1. Sr6Bi3IBr2 (C2/m): optB88-vdW V/N 39.7 Å³ per atom
2. Hf₄Ru intermetallic (I4/m): GGA-PBEsol V/N 19.4 Å³ per atom
3. SiSe2 (Ibam), at 6 GPa: HSE06+D3 V/N 22.4 Å³ per atom; vs observed: SiSe2 (Ibam) at ambient pressure: volume = 28.25 Å³/atom (diffraction)
4. 3R-copper indium oxide, +0.75% uniaxial strain parallel to [112̄0]: AM05 V/N 13.8 Å³ per atom; vs observed: unstrained CuInO2 (R-3m): volume = 13.60 Å³/atom (diffraction)
5. zinc cadmium telluride Zn₂CdTe₃ (Cmc2₁): DFT-LDA V/N 29.5 Å³ per atom
6. CePdBi intermetallic (P6₃/mmc): GGA-PBEsol V/N 24.2 Å³ per atom
7. Y₄Hf₃ZrPb₄ intermetallic (C2/m): GGA-PBEsol V/N 25.5 Å³ per atom
8. barium copper oxide Ba₂CuO₃ (Immm), under biaxial strain of -1.5% in the (001) plane: r²SCAN V/N 16.7 Å³ per atom